Computed values

We ran RPBE on InB<sub>2</sub>Sb<sub>2</sub>As (Imm2) and found that its volume is 22 Å³/atom.

We ran PBE+D3 on InTe (P63/mmc) (-3.6% biaxial strain in the (0001) plane) and found that its volume is 35 Å³/atom. Experiment gives unstrained InTe (Fm-3m) a volume of 29.22 Å³/atom (diffraction).

When a sheet of Al3TeSeS is calculated with rSCAN, the electron affinity is 3.8 eV.

When CdCs<sub>3</sub>Cl<sub>5</sub> (I4/mcm) (on the lattice of Cs3ZnCl5) is calculated with DFT-PBEsol, the computed smallest direct gap is 3.609 eV.

When ordered Pd<sub>2</sub>Ge<sub>0.5</sub>Si<sub>0.5</sub> (Pmn2<sub>1</sub>) is calculated with AM05, the density of states within about 0.4 eV of the Fermi level is 0.196 states/eV per atom.

We ran optB88-vdW on NbWSe<sub>4</sub> (P-6m2) (remark: doubtful: it includes the strain energy of another functional's geometry) and found that its energy of formation is -0.7 eV/atom.

We ran PET-OMAD-S (machine-learned potential) on CoNiAl2 (P4/mmm) (at 6 GPa) (remark: without LO-TO splitting) and found that its top optical phonon is 396 cm-1.

We ran DFT-PBEsol on HfGeO<sub>4</sub> (C2/m) (on the lattice of HfTiO4) and found that its lowest optical phonon at the zone centre (negative if imaginary) is 65.31 cm⁻¹, its mean electronic relative permittivity is 3.911 and its long-wavelength refractive index (mean over directions) is 1.978.